Computed values

| formula | symmetry | case | method | remark | atomic volume [Å3/atom] | lab value |
|---|---|---|---|---|---|---|
| ordered Ge0.625Si0.375 | No. 8 | biaxial ε_∥ = +3%, (001) plane | LDA | - | 22.3 | - |
| K2GeSnBr6 | P4/m | at 4 GPa | LDA | - | 28.3 | - |
| AuC6 | No. 191 | at p = 9 GPa | GGA-PBE | - | 10.9 | - |
| HfSiC2 | No. 115 | - | LDA | - | 12.7 | - |
| HoVB4 | No. 55 | - | GGA-PBE | - | 9.9 | - |
| Nb4Ir3P8 | No. 115 | - | GGA-PBE | - | 15.4 | - |
| barium yttrium tantalate (Ba2YTaO6) | No. 225 | uniaxial strain ε = -2% along [110] | PET-OMat-S (machine-learned potential) | - | 15.4 | - |
| Nb2S5 | No. 139 | - | GGA-PBE | - | 34.4 | - |
| alpha-germanium nitride | - | biaxial ε_∥ = -2.4%, (0001) plane | PET-OMAD-S (machine-learned potential) | - | 12.1 | - |
| IrNiSi2 | No. 31 | - | optB88-vdW | - | 13.8 | - |
| TiCoSi | No. 189 | - | PET-OMat-S (machine-learned potential) | - | 13.0 | - |
| BaCd2S3 | No. 65 | at p = 2 GPa | PET-OMat-S (machine-learned potential) | - | 27.3 | - |
| wurtzite aluminum phosphide | - | - | PBEsol+D3 | - | 20.4 | - |
| ordered MoSe1.5Te0.5 | No. 156 | biaxial ε_∥ = -1%, (0001) plane | MACE-MPA-0+D3(BJ) (machine-learned potential) | - | 21.1 | - |
| LaNiBN | P4/nmm | +3% biaxial strain in the (100) plane | GGA-PBEsol | - | 13.0 | unstrained LaNiBN (P4/nmm): volume = 13.29 Å³/atom (diffraction) |
| HgSnSeTe | P-6m2 | - | rev-vdW-DF2 | - | 35.9 | - |
| Cr2Al4O9 | No. 55 | - | PBE+U | - | 11.0 | - |
| Ba2CaOsO6 | No. 225 | - | GGA-PBEsol | - | 14.5 | volume = 14.60 Å³/atom (diffraction) |
| VPd2Pb | No. 225 | - | PET-OMat-S (machine-learned potential) | not the ground state | 17.6 | - |
| IrPdGe2 | Pmc21 | - | rSCAN | - | 15.9 | - |
| HfZrS4 | I41/a | - | GGA-PBEsol | - | 20.0 | - |
| boron arsenide (BAs) | No. 194 | - | rev-vdW-DF2 | - | 18.3 | BAs (F-43m): volume = 13.63 Å³/atom (diffraction) |
| BiAsSb6Se12 | No. 6 | - | PBE+D3(BJ) | - | 26.0 | - |
| SiGe7 | P3m1 | - | GFN1-xTB (tight binding) | - | 24.0 | - |